C6H5ClIN (P212121): theory against experiment

Volume. Calculations give 12.93 Å³/atom with r2SCAN+rVV10. Measurements give 13.37 Å³/atom (125 K, diffraction) and 13.17 Å³/atom (90 K, diffraction).